{"formula": "Al7AsSb6", "sg": "R3m", "xc": "HSE06", "calculated electronic band gap [eV]": 1.07}
{"formula": "Y2Co2RhPb", "sg": "C2/m", "xc": "PBEsol", "longitudinal wave speed cL in a polycrystal [km/s]": 4.328, "polycrystalline shear wave velocity [km/s]": 2.101, "Debye characteristic temperature from elastic data [K]": 269.4}
{"formula": "Al4P2AsSb", "sg": "R3m, No. 160", "case": "at a pressure of 8 GPa", "xc": "HSE06", "calculated electronic band gap [eV]": 0.45}
{"formula": "GaAlPSb", "sg": "Pmc2_1, No. 26", "xc": "r²SCAN", "lowest zone-center optical phonon frequency (negative if imaginary) [1/cm]": 57.55}
{"formula": "SrMgAu2Sn2", "sg": "P-3m1, No. 164", "case": "same cell size and shape as SrMgAu2Ga2", "xc": "PBEsol", "lowest zone-center optical phonon frequency (negative if imaginary) [1/cm]": 55.57}
{"formula": "GaAl4Sb5", "sg": "Imm2, No. 44", "xc": "DD-r2SCANH", "calculated electronic band gap [eV]": 1.65, "experimental value": "Al0.8Ga0.2Sb (alloy, F-43m): band gap 1.49 eV (300 K, cast ingot, p-type 8.6e17 to 2.8e18 cm-3, optical)"}
{"formula": "SnB2O3F2", "sg": "P31m", "xc": "vdW-DF2", "E_form [eV per atom]": -2.58}
{"formula": "WTa3", "sg": "Cmmm, No. 65", "xc": "r2SCAN+SOC", "V/N [Å3/atom]": 17.4}
{"formula": "MnCo2Sn3", "sg": "Cmmm", "case": "-1% biaxial strain in the (100) plane", "xc": "PBEsol", "remark": "without LO-TO splitting", "highest phonon wavenumber at q = 0 (without LO–TO splitting) [1/cm]": 280}
{"formula": "Na2SiGeH6", "sg": "Pm, No. 6", "xc": "r²SCAN", "V/N [Å3/atom]": 13.5}
{"formula": "B20 nickel monosilicide", "sg": "P2_13, No. 198", "case": "(001) plane strained biaxially by -2%", "xc": "HSE06", "remark": "without LO-TO splitting", "highest phonon wavenumber at q = 0 (without LO–TO splitting) [1/cm]": 393, "experimental value": "NiSi (Pnma): highest zone-centre phonon 398 cm⁻¹ (film, Raman scattering at room temperature)"}
{"formula": "CaZnF5", "sg": "C2/c, No. 15", "xc": "PBEsol", "K0 [GPa]": 72}